Compound; Symmetry; System; Theory; Remark; Result; experimental value
CdAg3; P-6m2, No. 187; -; PBEsol; -; "DOS within ~0.2 eV of EF 0.286 states/eV per atom; directionally averaged bare plasma frequency 8.390 eV; basal-plane Drude plasma energy ħω_p 8.142 eV; unscreened plasma frequency along c 8.866 eV; orientationally averaged ρλ figure of merit 9.297 10⁻¹⁶ Ω m²; in-plane ρ0 × λ (⊥ c) 9.420 10⁻¹⁶ Ω m²"; -
SnGe5Si2; Pmm2, No. 25; -; GFN1-xTB (tight binding); -; DOS within ~0.2 eV of EF 0.030 states/eV per atom; -
LuTaAs2; P63/mmc, No. 194; -; mBEEF; -; DOS within ~0.2 eV of EF 0.069 states/eV per atom; -
La2PtAl3; R-3m; at 1 GPa; HSE06; -; DOS within ~0.2 eV of EF 0.428 states/eV per atom; -
HfTiWSn; P4mm; -; LDA; -; "DOS within ~0.2 eV of EF 0.560 states/eV per atom; mean Fermi speed 3.372 10⁵ m/s"; -
ZrTiTa2Mo6; Amm2, No. 38; -; optB86b-vdW; -; DOS within ~0.2 eV of EF 0.871 states/eV per atom; -
B1 tantalum(IV) carbide; -; +0.75% shear strain between [001] and [110]; PBEsol; -; "DOS within ~0.2 eV of EF 0.310 states/eV per atom; mean Fermi speed 9.550 10⁵ m/s; directionally averaged bare plasma frequency 8.312 eV; orientationally averaged ρλ figure of merit 6.929 10⁻¹⁶ Ω m²; E_strained − E_unstrained 0.379 meV per atom; σ_shear 1.483 GPa"; unstrained TaC (Fm-3m): plasma energy 7.9 eV (fit to optical phase data)
CaYZn2Ga4; Amm2, No. 38; -; HISS; -; DOS within ~0.2 eV of EF 0.267 states/eV per atom; -
Ni5Ag3; Cmmm, No. 65; on the lattice of Pd5Ag3; PBEsol; doubtful; DOS within ~0.2 eV of EF 1.638 states/eV per atom; -
Ti5V; P-62m; -; SCAN+rVV10; -; DOS within ~0.2 eV of EF 1.400 states/eV per atom; -
PdAuIn2; P-3m1, No. 164; -3% biaxial strain in the (0001) plane; LDA+SOC; -; "DOS within ~0.2 eV of EF 0.495 states/eV per atom; mean Fermi speed 7.867 10⁵ m/s"; -
Sn2Ge4SiC; Fmm2, No. 42; +2.4% uniaxial strain along [001], other dimensions held; vdW-DF2; -; "DOS within ~0.2 eV of EF 0.126 states/eV per atom; E_strained − E_unstrained 3.450 meV per atom; σ (uniaxial, tension positive) 1.893 GPa"; -
TaV3; Fm-3m, No. 225; -; r²SCAN+SOC; -; "DOS within ~0.2 eV of EF 1.657 states/eV per atom; mean Fermi speed 3.796 10⁵ m/s"; -
Mg2RuGa; P63/mmc; -; r2SCAN; -; DOS within ~0.2 eV of EF 0.473 states/eV per atom; -
ZnZr2Ti; P4/mmm, No. 123; -; WC; -; "DOS within ~0.2 eV of EF 1.132 states/eV per atom; mean Fermi speed 2.633 10⁵ m/s"; -
W2AlC; P63/mmc, No. 194; -0.75% biaxial strain in the (10-10) plane; PBEsol; -; "DOS within ~0.2 eV of EF 0.595 states/eV per atom; E_strained − E_unstrained 1.816 meV per atom; average in-plane normal stress (+ tensile, − compressive) -3.224 GPa"; -
Zr2TaNbGe2; Immm, No. 71; +3% biaxial strain in the (001) plane; optB88-vdW; -; "DOS within ~0.2 eV of EF 0.548 states/eV per atom; E_strained − E_unstrained 29.91 meV per atom; average in-plane normal stress (+ tensile, − compressive) 7.940 GPa"; -
NiGaO3; P63/mmc, No. 194; +0.5% biaxial strain in the (11-20) plane; r2SCAN; -; "DOS within ~0.2 eV of EF 0.233 states/eV per atom; spin polarisation near the Fermi level 100 %; maximum local spin moment 1.008 μ_B; E_strained − E_unstrained -0.435 meV per atom; average in-plane normal stress (+ tensile, − compressive) -1.979 GPa"; -
Mn2CoGe; F-43m, No. 216; -0.75% uniaxial strain along [001]; PBEsol; doubtful; "DOS within ~0.2 eV of EF 0.827 states/eV per atom; mean Fermi speed 1.244 10⁵ m/s; spin polarisation near the Fermi level 97.36 %; maximum local spin moment 2.634 μ_B; E_strained − E_unstrained 0.217 meV per atom; σ (uniaxial, tension positive) -0.917 GPa"; -
ScCoC2; P4/nmm, No. 129; -; HSE06; -; DOS within ~0.2 eV of EF 0.093 states/eV per atom; -
HfCdZn; P4/nmm, No. 129; on the lattice of HfAgZn; r2SCAN; -; "DOS within ~0.2 eV of EF 0.546 states/eV per atom; directionally averaged bare plasma frequency 4.549 eV; basal-plane Drude plasma energy ħω_p 4.906 eV; unscreened plasma frequency along c 3.732 eV; orientationally averaged ρλ figure of merit 13.45 10⁻¹⁶ Ω m²; in-plane ρ0 × λ (⊥ c) 11.54 10⁻¹⁶ Ω m²"; -
Ti4PdHg; P4/mmm, No. 123; -; PBEsol; -; "DOS within ~0.2 eV of EF 0.787 states/eV per atom; Hill-averaged shear modulus GH 56.60 GPa; modulus of elasticity (Hill average) 149.4 GPa; stiffness matrix element C11 212.2 GPa; stiffness matrix element C12 94.45 GPa; stiffness matrix element C13 121.9 GPa"; -
LiYSn2; I4/mmm, No. 139; -; PBEsol; -; "DOS within ~0.2 eV of EF 0.365 states/eV per atom; mean Fermi speed 5.716 10⁵ m/s; Hill-averaged shear modulus GH 23.62 GPa; modulus of elasticity (Hill average) 62.12 GPa; stiffness matrix element C11 81.41 GPa; stiffness matrix element C12 36.48 GPa"; -
D022 MoNi3; -; -; r2SCAN; -; "DOS within ~0.2 eV of EF 0.720 states/eV per atom; mean Fermi speed 3.251 10⁵ m/s; Hill-averaged shear modulus GH 103.7 GPa; modulus of elasticity (Hill average) 274.0 GPa; stiffness matrix element C11 344.8 GPa; stiffness matrix element C12 225.2 GPa"; -